DFT-r2SCAN gives strontium vanadium chloride (Sr2VCl6) in P321 (remark: the magnetic order is undecided) a max. atomic moment of 2.50 μ_B, a μ_0M_s of 0.04 T and a ferromagnetic stabilization energy relative to the lowest competing magnetic order of 0.0 meV per magnetic atom.
r2SCAN+U predicts that Bi16Ni7VO48 in C2/m (remark: the magnetic order is undecided) has a max. atomic moment of 1.70 μ_B, a μ_0M_s of 0.04 T, a magnitude of the spin polarization at the Fermi level of 1 % and a ferromagnetic stabilization energy relative to the lowest competing magnetic order of -13 meV per magnetic atom.
DFT-PBEsol predicts that intermetallic Sc31CrAg32 in Im-3m has a max. atomic moment of 3.69 μ_B, a μ_0M_s of 0.03 T, a magnitude of the spin polarization at the Fermi level of 2 % and a ferromagnetic stabilization energy relative to the lowest competing magnetic order of 11 meV per magnetic atom.
r2SCAN+rVV10 predicts that Cu2MnTe2 in F-43m has a max. atomic moment of 4.23 μ_B, a μ_0M_s of 0.00 T and a ferromagnetic stabilization energy relative to the lowest competing magnetic order of -46 meV per magnetic atom.
r2SCAN+U predicts that barium molybdenum oxide (Ba4Mo3O10) in I4/mmm has a max. atomic moment of 1.06 μ_B, a μ_0M_s of 0.00 T and a ferromagnetic stabilization energy relative to the lowest competing magnetic order of -142 meV per magnetic atom.
DFT-r2SCAN predicts that Hf7As4 in C2/m (remark: the magnetic order is undecided) has a max. atomic moment of 0.07 μ_B, a μ_0M_s of 0.03 T and a magnitude of the spin polarization at the Fermi level of 1 %.
DFT-r2SCAN gives zirconium molybdenum oxide (Zr15MoO32) in P1 (remark: the magnetic order is undecided) a max. atomic moment of 1.11 μ_B, a μ_0M_s of 0.04 T and a ferromagnetic stabilization energy relative to the lowest competing magnetic order of 0.0 meV per magnetic atom.
DFT-r2SCAN gives pyrochlore Gd2Sn2O7 a max. atomic moment of 6.86 μ_B, a μ_0M_s of 0.00 T and a ferromagnetic stabilization energy relative to the lowest competing magnetic order of -3 meV per magnetic atom. Experiment gives it an ordered moment of 6 μB (pyrochlore, for Gd, 0.1 K, powder neutron diffraction).
DFT-r2SCAN gives intermetallic GdCdPb2 in P4/mmm a max. atomic moment of 7.26 μ_B, a μ_0M_s of 0.00 T, a magnitude of the spin polarization at the Fermi level of 0.00 % and a ferromagnetic stabilization energy relative to the lowest competing magnetic order of -49 meV per magnetic atom.
r2SCAN+U predicts that Ba2Co(PO4)2 in P21/c has a max. atomic moment of 2.62 μ_B, a μ_0M_s of 0.00 T and a ferromagnetic stabilization energy relative to the lowest competing magnetic order of -1 meV per magnetic atom.
r2SCAN+U predicts that calcium cobalt oxide (Ca4CoO6) in R-3c has a max. atomic moment of 1.06 μ_B, a μ_0M_s of 0.00 T and a ferromagnetic stabilization energy relative to the lowest competing magnetic order of -1 meV per magnetic atom.
DFT-r2SCAN gives Rb2FeO4 in Pnma a max. atomic moment of 1.28 μ_B, a μ_0M_s of 0.00 T and a ferromagnetic stabilization energy relative to the lowest competing magnetic order of -1 meV per magnetic atom.
DFT-r2SCAN gives intermetallic V6CrGa in Pm-3 a max. atomic moment of 1.83 μ_B, a μ_0M_s of 0.02 T, a magnitude of the spin polarization at the Fermi level of 19 % and a ferromagnetic stabilization energy relative to the lowest competing magnetic order of 81 meV per magnetic atom.
DFT-r2SCAN gives barium scandium oxide (Ba2ScO4) in I4/mmm a max. atomic moment of 0.29 μ_B, a μ_0M_s of 0.10 T, a magnitude of the spin polarization at the Fermi level of 100 % and a ferromagnetic stabilization energy relative to the lowest competing magnetic order of 5 meV per magnetic atom.
DFT-r2SCAN predicts that gadolinium vanadium oxide (Gd3VO6) in Cmc21 has a max. atomic moment of 6.85 μ_B, a μ_0M_s of 0.00 T and a ferromagnetic stabilization energy relative to the lowest competing magnetic order of -9 meV per magnetic atom.
DFT-r2SCAN gives aluminum niobium nitride (Al35NbN36) in P3m1 (remark: the magnetic order is undecided) a max. atomic moment of 0.80 μ_B, a μ_0M_s of 0.03 T and a ferromagnetic stabilization energy relative to the lowest competing magnetic order of 0.0 meV per magnetic atom.